Within r²SCAN+rVV10, trigonal K6HCl3 in P3m1 is found to have a mean atomic volume of 36 Å3/atom.
Within r²SCAN, for the best-conducting or the mean polarisation, κ-Co3AlC in Pm-3m (remark: above a zero of ε1 at 0.93 eV that is too damped to count) is found to have a ħω_p of the lowest plasmon (most conductive polarisation or polarisation average) of 17.13 eV.
Within DFT-HSE06, cubic Ba2PtTe in Fm-3m is found to have a computed Eg (direct) of 1.55 eV.
Experiment gives SbTeI (phase not stated) an optical gap of 1.25 eV (along c, light polarised E parallel to c). Within derived from G0W0@r²SCAN, monoclinic SbTeI in C2/m is found to have a computed G₀W₀ gap of 1.39 eV.
Within DFT-r2SCAN, Li5CuN2 in Pmmm is found to have a zero-field quadrupolar resonance frequency ν_NQR for Li-7 of 0.364 MHz and a lithium-7 quadrupolar coupling of 0.728 MHz.
Measurements on Rb2AgI3 (K2AgI3 type, Pnma) find a density of 4.23 g/cm³ (single crystal, measured density). Within DFT-r2SCAN, Rb2AgI3 in P-62m is found to have a crystallographic density Dx of 3.74 g/cm³, an energy relative to competing phases of 64 meV atom⁻¹ and a cohesive energy of the solid of 2.56 eV/atom.
Within r²SCAN+rVV10, CsHgScSe3 in Cmcm is found to have a magnetic moment per atom of 0.0 Bohr magnetons per atom.
In the lab, WB2 (P6/mmm) shows a volume of 8.03 Å³/atom (diffraction). Within DFT-r2SCAN, ReB2-type WB2 in P63/mmc is found to have a mean atomic volume of 10 Å3/atom.
Within DFT-PBEsol, cubic PaPtIn in F-43m is found to have a mean linear thermal expansion coefficient at 300 K (full QHA, PBEsol) of 8.7 ppm/K and a PBEsol percentage of the other modes' thermal expansion cancelled at 300 K by phonons that stiffen on expansion of 0.0 %.
Within r²SCAN+rVV10, ilmenite AgSbO3 in R-3 is found to have a magnetic moment per atom of 0.0 Bohr magnetons per atom.
orthorhombic Na4CuAgSb2 in Amm2 was studied in r²SCAN+rVV10, where its effective mass of electrons equals 0.36 m_0.
Within DFT-r2SCAN, tetragonal Ti2Nb3S2 in I4/mmm is found to have a mean atomic volume of 17 Å3/atom.